Simulation summary

LiHN2O6 in R32, no. 155 was studied in PBE+D3, where its enthalpy of formation equals 0.91 eV/atom.

InGaAlN3 in P3m1, no. 156 (+3.6% uniaxial deformation along [11-20]) was studied in PBEsol, where its harmonic mean of the directional hole effective masses equals 0.535 m_e, its E_strain equals 10.56 meV per atom and its uniaxial stress (tension positive) equals 7.568 GPa.

NaCl-type LaS was studied in PBE, where its bulk modulus equals 81 GPa. Measurements on it find a bulk modulus of 83 GPa (fcc).

Within LDA, a 2D form of CdTeMoO6 (εyy = +3%, other strain components zero, y in-plane and ⊥ shortest lattice vector) is found to have an electron affinity (EA) of 5.11 eV.

Within LDA, Al3B5As8 in Cm, no. 8 is found to have an enthalpy of formation of 0.06 eV/atom.

Within r2SCAN, spinel Co3O4 is found to have a highest spin moment of any atom of 2.430 μB. As measured, Co3O4 (Fd-3m) has an ordered moment of 3.26 μB (spinel, for Co, 4.2 K, Co2+ on tetrahedral A sites).

Within PBEsol, cubic ReO3 is found to have a bulk modulus of 259 GPa. Measurements on it find a bulk modulus of 211 GPa (from measured elastic constants).

Within PBEsol, Si2CGe in Cm (+2.4% biaxial strain in the (010) plane, other dimensions held) is found to have an electronic density of states near the Fermi level (within about 0.4 eV) of 0.209 states/eV per atom and a mean in-plane normal stress in the tension-positive convention of 6.354 GPa.

Within LDA, Fe5B2Si in I4/mcm, no. 140 is found to have an electronic density of states near the Fermi level (within about 0.4 eV) of 0.928 states/eV per atom, a spin polarization near the Fermi level of -40.88 % and a highest spin moment of any atom of 1.923 μB.

Within HSE06@PBE, ZnSiO3 in R32, no. 155 (+3.6% uniaxial deformation along [0001]) is found to have a calculated VBM–CBM gap of 4.69 eV.

delta-TiN (-3% uniaxial deformation along [001]) was studied in r2SCAN, where its electronic density of states near the Fermi level (within about 0.2 eV) equals 0.401 states/eV per atom, its mean Fermi velocity ⟨vF⟩ equals 7.384 10⁵ m/s, its E_strain equals 16.70 meV per atom and its uniaxial stress (tension positive) equals -20.00 GPa.

MgCdSe2 in Amm2, no. 38 was studied in HSE06@PBE, where its calculated VBM–CBM gap equals 2.28 eV.

Within r2SCAN, Ca2Mg2OF6 in Pmmn (remark: doubtful: it includes the strain energy of another functional's geometry) is found to have an enthalpy of formation of -3.80 eV/atom.

B1 HfN was studied in PBE, where its bulk modulus equals 270 GPa. In experiments on it, the bulk modulus is 260 GPa.

Mg2ZnCl6 in C2/m, no. 12 (lattice parameters set to Mg2CdCl6 values) was studied in PBE+D3(BJ), where its mean nearest-neighbour (NN) spacing equals 2.514 Å and its mean distance d_avg of the 6 nearest atoms from the Zn site equals 2.505 Å.

Within PET-MAD-S 1.6 (machine-learned potential), Ta4CN in P312 is found to have an elastic stiffness constant C44 of 157.2 GPa, a ν_VRH of 0.288, an aggregate compressional wave velocity VP of 5.246 km/s, a vt (polycrystal) of 2.864 km/s and an elastic Debye temperature θD of 398.9 K.

Within PBE, Pb2SnTiO6 in P4mm (+1.2% uniaxial strain along [110]) is found to have a volume of 13.9 Å^3/atom.

MgZnSc4O8 in F-43m, no. 216 (-2.4% uniaxial deformation along [001]) was studied in rev-vdW-DF2, where its harmonic mean of the directional hole effective masses equals 1.262 m_e.

Within LDA, NaNCO in R3m (+2.4% uniaxial strain along [0001]) is found to have a calculated minimum direct energy gap of 4.446 eV.

Within PBEsol, PdRuSi in P-62m is found to have a volume of 13.7 Å^3/atom.

In2S3 in R-3m, no. 166 (+1.5% (0001) biaxial strain, out-of-plane dimension fixed) was studied in PBE+D3(BJ) (remark: without LO-TO splitting), where its highest-frequency Γ mode without LO–TO splitting equals 277 cm⁻¹. In experiments on unstrained In2S3 (tetragonal defect spinel, I41/amd), the highest zone-centre phonon is 367 cm⁻¹ (Raman scattering).

HfGeN2 in P4/nmm, no. 129 was studied in PBE, where its volume equals 13.5 Å^3/atom.

HfZrO4 in Pmn2_1, no. 31 was studied in MS2 (remark: doubtful: it includes the strain energy of another functional's geometry), where its enthalpy of formation equals -3.64 eV/atom.

CrCoP in Pnma, no. 62 was studied in CHGNet 0.3.0 (machine-learned potential), where its volume equals 11.2 Å^3/atom.

Within PBEsol, BaCuF4 in Cmc21 (-2% uniaxial strain along [100]) is found to have a unit cell dimension a of 4.260 Å, a unit cell dimension b of 14.05 Å, a c-axis lattice parameter of 5.637 Å, a theoretical density of 5.450 g/cm3, a mean nearest-neighbour (NN) spacing of 2.084 Å and a shortest Cu nearest-neighbour distance of 1.932 Å. As measured, BaCuF4 (Cmc21) has a = 4.476, b = 13.972, c = 5.551 Å (on the paper's own axes).

Co3ZnSi5 in P3m1, no. 156 was studied in PET-OMAD-S (machine-learned potential), where its volume equals 12.8 Å^3/atom.

211 MAX phase Ti2AlC (at 9 gigapascals) was studied in PBE, where its calculated VBM–CBM gap equals 0.00 eV. In experiments on Ti2AlC (MAX phase, P63/mmc) at ambient pressure, the band gap is 0 eV (a metal, no gap).

W2Ge in Ibam was studied in PBE, where its electronic density of states near the Fermi level (within about 0.4 eV) equals 0.687 states/eV per atom.

KYS2 in R-3m, no. 166 was studied in PBE (remark: without LO-TO splitting), where its highest-frequency Γ mode without LO–TO splitting equals 264 cm⁻¹.

Within PET-OMat-S (machine-learned potential), Ga2Al2AsSb3 in R3m (-0.75% uniaxial strain along [0001]) is found to have a volume of 28.3 Å^3/atom.

Within PBEsol, InGaNSb in Pmm2 is found to have an enthalpy of formation of 0.07 eV/atom.

Within PBE, Ga4AlAs5 in I-4m2 is found to have a volume of 23.7 Å^3/atom.